Calculations on Cu5Ag3 (Cm) with PET-MAD-S 1.6 (machine-learned potential) (remark: without LO-TO splitting) yield a highest-frequency Γ mode without LO–TO splitting of 235 1/cm. With EAM (force field), we obtain for Ag5Ta (C2/m) (remark: without LO-TO splitting) a highest-frequency Γ mode without LO–TO splitting of 168 1/cm. Calculations on Mg2TiS4 (P-3m1) with MACE-MPA-0 (machine-learned potential) (remark: without LO-TO splitting) yield a highest-frequency Γ mode without LO–TO splitting of 410 1/cm. With PET-MAD-S 1.6 (machine-learned potential), we obtain for Sc2Cu2Al (P4/mbm) (remark: without LO-TO splitting) a highest-frequency Γ mode without LO–TO splitting of 257 1/cm. With HSE06, we obtain for HfPo (P63/mmc) (remark: without LO-TO splitting) a highest-frequency Γ mode without LO–TO splitting of 141 1/cm. With PET-OMat-S (machine-learned potential), we obtain for Au4W (I4/m) (remark: without LO-TO splitting) a highest-frequency Γ mode without LO–TO splitting of 139 1/cm. With MACE-MPA-0 (machine-learned potential), we obtain for Pb3Si3C8 (R3m) (remark: doubtful: it relaxed to a cell whose proportions differ from the given one's by over 8%; without LO-TO splitting) a highest-frequency Γ mode without LO–TO splitting of 1018 1/cm. With PET-OMat-S (machine-learned potential), we obtain for Cu4CoSr (P-6m2) (remark: without LO-TO splitting) a highest-frequency Γ mode without LO–TO splitting of 249 1/cm. With LDA, we obtain for AuNb (P4/mmm) (remark: without LO-TO splitting) a highest-frequency Γ mode without LO–TO splitting of 204 1/cm. Calculations on Te3MoO12 (Pmmm) with MACE-MPA-0 (machine-learned potential) (remark: without LO-TO splitting) yield a highest-frequency Γ mode without LO–TO splitting of 844 1/cm. With SevenNet-l3i5 (machine-learned potential), we obtain for RuGe3O8 (Immm) (remark: without LO-TO splitting) a highest-frequency Γ mode without LO–TO splitting of 765 1/cm. With r²SCAN, we obtain for LaGa2 (P6/mmm) (-1% uniaxial strain along [1-100]) (remark: without LO-TO splitting) a highest-frequency Γ mode without LO–TO splitting of 251 1/cm. Calculations on Zn2ScSbO6 (R3) with MACE-MPA-0 (machine-learned potential) (remark: without LO-TO splitting) yield a highest-frequency Γ mode without LO–TO splitting of 691 1/cm. Calculations on UYO4 (I41/amd) with PBEsol (remark: without LO-TO splitting) yield a highest-frequency Γ mode without LO–TO splitting of 605 1/cm. With PBEsol, we obtain for As2O2Se (I4/mmm) (remark: without LO-TO splitting) a highest-frequency Γ mode without LO–TO splitting of 454 1/cm. Measurements on unstrained InSe (P63/mmc) find a highest zone-centre phonon of 226.7 cm⁻¹ (single crystal, Raman). Calculations on β-indium monoselenide (-2% biaxial strain parallel to (0001)) with rev-vdW-DF2 (remark: without LO-TO splitting) yield a highest-frequency Γ mode without LO–TO splitting of 226 1/cm. Calculations on YCo2Sb2 (I4/mmm) with r²SCAN (remark: without LO-TO splitting) yield a highest-frequency Γ mode without LO–TO splitting of 264 1/cm. With rVV10, we obtain for NiOBr (Pmmn) (remark: without LO-TO splitting) a highest-frequency Γ mode without LO–TO splitting of 608 1/cm. With PBEsol, we obtain for Ni5PdFeMn (Amm2) (remark: without LO-TO splitting) a highest-frequency Γ mode without LO–TO splitting of 290 1/cm. Calculations on Ti2Pt3 (Cmcm) with MEAM (force field) (remark: without LO-TO splitting) yield a highest-frequency Γ mode without LO–TO splitting of 303 1/cm. Calculations on In3Fe2Mn (Cmmm) with PET-OMat-S (machine-learned potential) (remark: without LO-TO splitting) yield a highest-frequency Γ mode without LO–TO splitting of 203 1/cm. With PET-OMAD-S (machine-learned potential), we obtain for Lu2MoO6 (I-42m) (remark: without LO-TO splitting) a highest-frequency Γ mode without LO–TO splitting of 900 1/cm. With PET-OMat-S (machine-learned potential), we obtain for Ni5In2Sn (I4/mmm) (remark: without LO-TO splitting) a highest-frequency Γ mode without LO–TO splitting of 245 1/cm. With PET-MAD-S 1.6 (machine-learned potential), we obtain for PbMgRbCs (Ama2) (remark: without LO-TO splitting) a highest-frequency Γ mode without LO–TO splitting of 276 1/cm.